First-principles data

Calculations on cadmium metastannate (CdSnO3) in C2/m (biaxially strained by +2.4% in the (100) plane) with MACE-MPA-0 (machine-learned potential) yield a V/N of 14.5 Å^3/atom.

Calculations on ilmenite-type magnesium metagermanate in R-3 with PET-MAD-S 1.6+D3(BJ) (machine-learned potential) yield a V/N of 9.6 Å^3/atom. Measurements on it find a volume of 9.67 Å³/atom (diffraction).

With CHGNet 0.3.0 (machine-learned potential), we obtain for CaPdF4 in I4/mcm a V/N of 14.1 Å^3/atom.

With GFN1-xTB (tight binding), we obtain for modified-fluorite ruthenia a V/N of 9.7 Å^3/atom. Experiment gives RuO2 (P42/mnm) a volume of 10.46 Å³/atom (diffraction).

Calculations on Na2Zn in I4/mcm with MACE-MPA-0 (machine-learned potential) (remark: doubtful: it relaxed to a cell whose proportions differ from the given one's by over 8%) yield a V/N of 27.2 Å^3/atom.

Calculations on Ruddlesden-Popper Sr2TiO4 in I4/mmm with SevenNet-0 (machine-learned potential) yield a V/N of 14.0 Å^3/atom. When it is measured, the volume is 13.58 Å³/atom (diffraction).

With r²SCAN, we obtain for CeYCo6B4 in P6/mmm (+1.5% biaxial strain in the (0001) plane) a V/N of 10.9 Å^3/atom.

Calculations on LaTaO4 in Cmc21 (+3% biaxial strain in the (001) plane) with PBE yield a V/N of 14.6 Å^3/atom. Experimentally, unstrained LaTaO4 (Cmc21) has a volume of 13.61 Å³/atom (diffraction).

Calculations on V6AlSb in P-6m2 (at 7.5 GPa) with r²SCAN yield a V/N of 14.0 Å^3/atom.

With LDA, we obtain for FeNiB2 in Pmn21 (+2% biaxial strain in the (001) plane) a V/N of 7.7 Å^3/atom.

With PBEsol, we obtain for CsYCdSe3 in Cmcm a V/N of 30.6 Å^3/atom. Experimentally, it has a volume of 30.91 Å³/atom (153 K, diffraction).

Calculations on Ta6PtPd in P4/mmm with PBE yield a V/N of 17.4 Å^3/atom.

Calculations on TiReS3Te in P3m1 with PBE+D3(BJ) yield a V/N of 19.7 Å^3/atom.

With PBE, we obtain for ZrTi4N5 in I4/m (-1.2% uniaxial strain along [100]) a V/N of 10.1 Å^3/atom.

Calculations on SnPtS4 in C2/m ([001] axis strained uniaxially by +3%) with PBE+D3(BJ) yield a V/N of 21.0 Å^3/atom.

With PBE, we obtain for GeSi3 in P-4m2 (+3.6% biaxial strain in the (100) plane) a V/N of 22.5 Å^3/atom.